First-principles data

| formula | space group | case | experiment | theory | remark | volume [Å³ per atom] |
|---|---|---|---|---|---|---|
| tetragonal Pb2SnZrO6 | No. 123 | at 9 GPa | - | MACE-MPA-0 (machine-learned potential) | - | 13.7 |
| monoclinic Sr2CoZn2F10 | No. 12 | - | - | PBE+U | - | 13.3 |
| orthorhombic VOSe | No. 65 | - | - | PBEsol | - | 13.9 |
| orthorhombic In2GaP3 | No. 44 | - | - | PET-OMat-S (machine-learned potential) | - | 24.5 |
| cubic KMnH3 | No. 221 | no spin | - | PBEsol | - | 9.4 |
| Mo2As2O | R-3m | +3% uniaxial strain along [0001] | - | r²SCAN | - | 20.5 |
| hexagonal TaWS2Se2 | No. 187 | - | - | LDA | - | 18.9 |
| Rb2PdF6 | Fm-3m | - | volume 17.48 Å³/atom (diffraction) | rev-vdW-DF2 | - | 17.6 |
| tetragonal Li2MgSb | No. 123 | - | - | PET-OMAD-S (machine-learned potential) | - | 19.3 |
| LaFe3Sn2 | P6/mmm | +1.6% biaxial strain in the (0001) plane | - | PBE | - | 20.0 |
| tetragonal PbSn4Se5 | No. 139 | +0.8% biaxial strain in the (001) plane | - | optB88-vdW | - | 29.5 |
| trigonal ordered Mg0.25Zn0.75O | No. 156 | -3.6% biaxial strain in the (0001) plane | - | PET-OMat-S+D3(BJ) (machine-learned potential) | - | 11.6 |
| zinc-blende CdS | F-43m | - | volume 24.81 Å³/atom (diffraction) | PBE+D3(BJ) | - | 24.9 |
| trigonal Ag2PdGe | No. 156 | at 5 GPa | - | PET-MAD-S 1.6 (machine-learned potential) | - | 16.1 |
| ω-tantalum | No. 191 | - | Ta (P-421m): volume 18.41 Å³/atom (diffraction) | rev-vdW-DF2 | - | 18.3 |
| orthorhombic BTO | - | +3% biaxial strain in the (001) plane | unstrained BaTiO3 (Amm2): volume 12.87 Å³/atom (diffraction) | rigid-ion Morse (force field) | doubtful | 13.4 |